First-principles data

PtPdSi2 (P21/m) by MACE-MPA-0 (machine-learned potential) → energy of formation -0.6 eV per atom
selenium (Pm-3m) by PET-OMAD-S (machine-learned potential) → volume 22 Å³ per atom [measured: Se (P21/c): volume = 30.28 Å³/atom (diffraction)]
Hf2CO(10-10) surface (R-3m), 5.6 Å slab by GGA-PBEsol → work function 4.1 eV
Sc2InN3 (I4/mmm), neutral indium vacancy (V_{In}), 30-atom supercell by r2SCAN meta-GGA (remark: doubtful: the moment doesn't fit the electron count, so bands are partly filled on this k-mesh) → net spin moment of the cell 2.731 μB, largest spin moment on one atom 0.284 μB
CdZnO2 (C222) by GGA-PBE → volume 14 Å³ per atom
TiVS4 (P2/m), 2D form, 1L by DFT-LDA → net moment 0.0 μB per atom
FeCo3 (Fm-3m) by PET-OMat-S (machine-learned potential) → volume 11 Å³ per atom
Ge5C (P3m1), neutral hydrogen interstitial (H_{i}), in the carbon-rich limit, using a cell of 24 atoms by DFT-LDA (remark: doubtful: it includes the strain energy of another functional's geometry) → defect formation energy -0.7 eV